Simulation summary

| Compound | Space group | System | Functional | Remark | WF [eV] | observed |
|---|---|---|---|---|---|---|
| (110)-oriented Heusler MnCo2Si surface | - | 3.9 Å film | DFT (LDA) | - | 4.5 | - |
| (0001)-oriented SnPb3 surface | P63/mmc, No. 194 | 5.6 Å film | DFT (r2SCAN) | - | 4.0 | - |
| (111)-oriented cubic EuF2 surface | - | 13.3 Å film | DFT (PBEsol) | doubtful | 1.8 | - |
| (110)-oriented AlPdLi2 surface | F-43m, No. 216 | 8.6 Å film | DFT (PBE) | - | 3.9 | - |
| MoC | - | (11-20) film, about 7 Å thick, with Ge for the outermost C | DFT (LDA) | - | 4.9 | - |
| fluorite-type CoSi2 | Fm-3m | (111) surface, 9.2 Å film | r²SCAN+rVV10 | - | 5.4 | CoSi2 (Fm-3m): work function 4.77 eV (photoemission in ultrahigh vacuum) |
| SnHfSe4 | P2/m, No. 10 | two-dimensional crystal, 3 layers | r²SCAN+rVV10 | - | 6.2 | - |
| (010)-oriented NiPtGe2 surface | P21/m, No. 11 | 7.2 Å film | DFT (PBEsol) | - | 4.7 | - |
| (10-10)-oriented W2Ta surface | P-3m1, No. 164 | 15.8 Å film | DFT (PBEsol) | - | 4.2 | - |
| (11-20)-oriented PbSiGe2 surface | P3m1, No. 156 | 10.6 Å film | r²SCAN+SOC | - | 4.3 | - |
| TiW4 | C2/m | (100) surface, 6.5 Å film | DFT (PBE) | - | 4.4 | - |
| (100)-oriented orthorhombic NiGe surface | - | 10.6 Å film | r²SCAN+rVV10 | - | 4.8 | - |
| (100)-oriented Cu2Sb-type Fe2As surface | - | 9.2 Å film | DFT (PBE) | - | 4.6 | - |
| Ge2SSe3 | - | Vac_Se^{0} (site 1 of 3) in a sheet, 36-atom cell | DFT (r2SCAN) | doubtful | 5.2 | - |
| hcp Pd | P63/mmc | (0001) surface, 9.1 Å film | DFT (PBE) | - | 5.3 | Pd (fcc, Fm-3m): work function 5.12 eV |
| L10 MnGa | P4/mmm | (110) surface, 3.8 Å film | DFT (PBEsol) | - | 4.5 | - |